First-principles data

Experimentally, ThSi2 (I41/amd) has a volume of 20.35 Å³/atom (diffraction). ThSi2 (space group I41/amd) was studied in r2SCAN+rVV10, where its mean atomic volume equals 20.4 Å³/atom. Within r2SCAN+rVV10, LaB4N5 (space group P21) is found to have a mean atomic volume of 10.9 Å³/atom. Within DFT-r2SCAN, SrZn2O3 (space group Immm) is found to have a mean atomic volume of 12.3 Å³/atom. BiIrWO6 (space group P312) was studied in DFT-r2SCAN, where its mean atomic volume equals 13.2 Å³/atom. Within r2SCAN+rVV10, NpO3F (space group Cmcm) is found to have a mean atomic volume of 14.6 Å³/atom. KAuS2 (space group P4/mbm) was studied in r2SCAN+rVV10, where its mean atomic volume equals 24.0 Å³/atom. Measurements on AlO(OH) (Cmc21) find a volume of 8.16 Å³/atom (diffraction). AlO(OH) (space group Cmc21) was studied in r2SCAN+rVV10, where its mean atomic volume equals 7.9 Å³/atom. LaGdAc2O6 (space group C2/m) was studied in DFT-r2SCAN, where its mean atomic volume equals 16.9 Å³/atom. CaHf3Pd2 (space group P4/mmm) (non-spin-polarized) was studied in DFT-r2SCAN, where its mean atomic volume equals 20.9 Å³/atom. Within DFT-r2SCAN, Rb2Li6Pd (space group P-3m1) is found to have a mean atomic volume of 31.8 Å³/atom. Within DFT-r2SCAN, BaCo2Al9 (space group P6/mmm) is found to have a mean atomic volume of 17.7 Å³/atom. As measured, BaAg2 (Imma) has a volume of 27.99 Å³/atom (293 K, diffraction). Within DFT-PBEsol, BaAg2 (space group Imma) is found to have a mean atomic volume of 26.7 Å³/atom.